First-principles data

optB86b-vdW predicts that the (100) facet of ZrTiSi₂ (No. 11) (15.4 Å film) has a vacuum work function of 3.73 eV. GGA-PBEsol gives the (111) facet of antifluorite Be₂B (No. 225) (13.2 Å film) a vacuum work function of 4.48 eV. LDA predicts that the (110) facet of beta′-CuZn (6.3 Å film) has a vacuum work function of 4.82 eV. r²SCAN gives the (110) surface of Ag2Cd (Immm) (9.8 Å film) a vacuum work function of 4.42 eV. GGA-PBEsol gives the (100) facet of YNiSi₃ (No. 65) (5.8 Å film) a vacuum work function of 4.37 eV. GGA-PBEsol predicts that the (110) facet of Nb (No. 229) (13.9 Å film) has a vacuum work function of 4.63 eV. In experiments on it, the work function is 4.63 eV ((110) face). r²SCAN+rVV10 predicts that the (100) facet of TiW₂ (No. 69) (6.3 Å film) has a vacuum work function of 3.99 eV. r²SCAN gives the (010) facet of CuSe₂ (No. 58) (9.2 Å film) a vacuum work function of 5.25 eV. LDA predicts that the (001) facet of KFeSe₂ (No. 15) (5.2 Å film) (remark: not the ground state; doubtful) has a vacuum work function of 4.77 eV. GGA-PBE gives the (10-10) facet of Ta₂NbN₃ (No. 189) (13.5 Å film) a vacuum work function of 4.71 eV. optB88-vdW gives a sheet of TiZrPTe2 (C2/m) (2 layers) a vacuum work function of 5.09 eV. GGA-PBE predicts that a (100) surface slab of TaWGe₂Si₂ (about 8 Å thick (on the ordered crystal's own axes), with C for the outermost Ge) has a vacuum work function of 4.51 eV. LDA predicts that the (0001) facet of β-MoSi₂ (13.1 Å film) has a vacuum work function of 4.46 eV. Experiment gives MoSi2 (I4/mmm) a work function of 4.73 eV. r²SCAN predicts that the (11-20) surface of WC-type NbN (P-6m2) (4.4 Å film) has a vacuum work function of 3.84 eV. As measured, NbN (phase not stated) has a work function of 3.92 eV. GGA-PBEsol gives a sheet of HfSnSe4 a vacuum work function of 5.81 eV. rev-vdW-DF2 gives a free-standing 2D crystal of NiSb₂Te₄ (No. 166) (1 layer) a vacuum work function of 4.46 eV. GGA-PBE predicts that the (100) facet of RuNiGeSi (No. 4) (14.0 Å film) has a vacuum work function of 4.27 eV. r²SCAN+rVV10 predicts that the (001) surface of Ti3Sn (Cmcm) (9.4 Å film) has a vacuum work function of 4.39 eV. GGA-PBE predicts that the (100) facet of LaCuAl₃ (No. 107) (6.5 Å film) has a vacuum work function of 3.78 eV. GGA-PBEsol predicts that the (110) surface of RuNiCu (I4mm) (9.1 Å film) has a vacuum work function of 4.82 eV. rev-vdW-DF2 predicts that the (100) facet of β-SrSi₂ (No. 141) (6.6 Å film) has a vacuum work function of 3.69 eV. GGA-PBEsol predicts that a free-standing 2D crystal of PdTa₂S₃Te₂Se (remark: doubtful) has a vacuum work function of 5.05 eV. GGA-PBE predicts that the (001) surface of simple cubic Ge (Pm-3m) (10.8 Å film) has a vacuum work function of 4.15 eV. In experiments on Ge (diamond, Fd-3m), the work function is 4.7 eV ((001) face, UPS). GGA-PBEsol gives the (010) facet of Pt₄GeSi (No. 12) (4.0 Å film) a vacuum work function of 5.19 eV. r²SCAN predicts that the (001) facet of rock-salt LuBi (18.4 Å film) has a vacuum work function of 4.03 eV. LDA gives the (11-20) facet of Ag₂In (No. 160) (6.1 Å film) a vacuum work function of 4.40 eV. GGA-PBE predicts that the (100) facet of CaFe₂PAs (No. 107) (5.7 Å film) (remark: doubtful) has a vacuum work function of 3.69 eV. r²SCAN predicts that the (001) facet of osbornite (TiN) (10.5 Å film) has a vacuum work function of 2.72 eV. Experiment gives TiN (Fm-3m) a work function of 3.74 eV (approximate value). GGA-PBEsol gives the (100) facet of LiBaGaP₂ (No. 119) (6.0 Å film) a vacuum work function of 3.84 eV. GGA-PBE gives a (110) surface slab of Zr₂PtCu (about 9 Å thick, with Ag for the outermost Cu) a vacuum work function of 3.75 eV. GGA-PBEsol predicts that the (010) surface of TaNbAs4 (Cm) (5.1 Å film) has a vacuum work function of 4.40 eV. r²SCAN+rVV10 gives a free-standing 2D crystal of β-MoTe₂ (2 layers) a vacuum work function of 4.72 eV. Measurements on MoTe2 (1T' (monoclinic), P21/m) find a work function of 4.5 eV (film, UPS).